Computed values

Zn2MoO4(SeO3) in P21 by rVV10 -> lattice constant a 5.208 Å, lattice constant b 8.406 Å, lattice constant c 7.290 Å, cell angle β 98.96 degrees
bowieite (Rh2S3) by DFT (PBE) -> lattice constant a 8.537 Å, lattice constant b 6.036 Å, lattice constant c 6.181 Å; vs measured: a = 8.462, b = 5.985, c = 6.138 Å (diffraction, on the paper's own axes)
BIBO (BiB3O6) by r2SCAN meta-GGA -> lattice constant a 7.095 Å, lattice constant b 5.064 Å, lattice constant c 6.546 Å, cell angle β 105.17 degrees; vs measured: a = 7.12, b = 4.995, c = 6.508 Å (four-circle X-ray diffraction, on the paper's own axes)
matlockite-type LaOCl by r2SCAN+D4 -> lattice constant a 4.109 Å, lattice constant c 6.913 Å; vs measured: a = 4.119, c = 6.883 Å (PbFCl type)
Tl4PbTe3 in I4/mcm by optB88-vdW -> lattice constant a 8.962 Å, lattice constant c 13.357 Å; vs measured: a = 8.856 Å (tetragonal)
hcp Re in P63/mmc by BEEF-vdW -> lattice constant a 2.777 Å, lattice constant c 4.487 Å; vs measured: a = 2.76, c = 4.46 Å (hexagonal)
tetragonal CsO2 in I4/mmm by vdW-DF-cx -> lattice constant a 4.342 Å, lattice constant c 7.252 Å; vs measured: a = 6.29 Å (CaC2 type, larger face-centred tetragonal cell)
Co3Sn2S2 in R-3m by revPBE+D3 -> lattice constant a 5.280 Å, lattice constant c 12.927 Å; vs measured: a = 5.369, c = 13.179 Å (shandite, hexagonal setting, powder XRD)
gadolinium gallium garnet (Gd3Ga5O12) by BEEF-vdW -> lattice constant a 12.565 Å; vs measured: a = 12.376 Å (garnet, flux grown)
LaSbS2Br2 in P21/c by r2SCAN meta-GGA -> lattice constant a 8.799 Å, lattice constant b 9.330 Å, lattice constant c 17.833 Å, cell angle β 103.91 degrees
Rb2CuCl4 in Cmce by HSE06 hybrid DFT -> lattice constant a 15.628 Å, lattice constant b 7.321 Å, lattice constant c 7.321 Å; vs measured: a = 15.534, b = 7.197, c = 7.187 Å (diffraction, on the paper's own axes)
Sc3CrO6 in R-3 by r2SCAN+D3 -> lattice constant a 8.748 Å, lattice constant c 10.179 Å; vs measured: a = 8.82, c = 10.22 Å
tetragonal BaO2 in I4/mmm by r2SCAN0 -> lattice constant a 3.793 Å, lattice constant c 6.819 Å; vs measured: a = 5.351 Å (tetragonal)
corundum-type Ti2O3 in R-3c by r2SCAN+D4 -> lattice constant a 5.084 Å, lattice constant c 13.724 Å; vs measured: a = 5.148, c = 13.63 Å (corundum type)
Cr2(SO4)3 in R-3 by r2SCAN+D3 (remark: D3 may have made this false) -> lattice constant a 8.151 Å, lattice constant c 22.174 Å; vs measured: a = 8.132, c = 21.943 Å (hexagonal)
BSb in F-43m by revPBE+D3 -> lattice constant a 5.198 Å
marcasite-type OsAs2 by r2SCAN-L -> lattice constant a 5.452 Å, lattice constant b 6.250 Å, lattice constant c 3.061 Å; vs measured: a = 5.412, b = 6.19, c = 3.013 Å (on the paper's own axes)
t-Na3PS4 by optB86b-vdW -> lattice constant a 6.909 Å, lattice constant c 7.041 Å; vs measured: a = 6.952, c = 7.076 Å (tetragonal)
LiNb3O8 in P21/c by HSEsol -> lattice constant a 7.410 Å, lattice constant b 4.983 Å, lattice constant c 15.183 Å, cell angle β 107.48 degrees; vs measured: a = 7.456 Å (powder X-ray diffraction, on the paper's own axes)
cubic CeO2 by SCAN -> lattice constant a 5.425 Å; vs measured: a = 5.41 Å (fluorite, X-ray diffraction)
Sr2InNbO6 in P21/c by r2SCAN0 -> lattice constant a 5.703 Å, lattice constant b 5.728 Å, lattice constant c 9.886 Å, cell angle β 125.31 degrees; vs measured: a = 5.733, b = 5.748 Å (X-ray powder diffraction, on the paper's own axes)
L12-ordered CoPt3 by DFT (PBEsol) -> lattice constant a 3.831 Å; vs measured: a = 3.83 Å (cP4)
YB4 in P4/mbm by PBE0 -> lattice constant a 7.077 Å, lattice constant c 4.008 Å; vs measured: a = 7.111 Å (UB4 type, single crystal, 298 K)
Ru2Si3 in Pbcn by r2SCAN+rVV10 -> lattice constant a 11.060 Å, lattice constant b 8.935 Å, lattice constant c 5.526 Å; vs measured: a = 10.991, b = 8.905, c = 5.495 Å (diffraction, on the paper's own axes)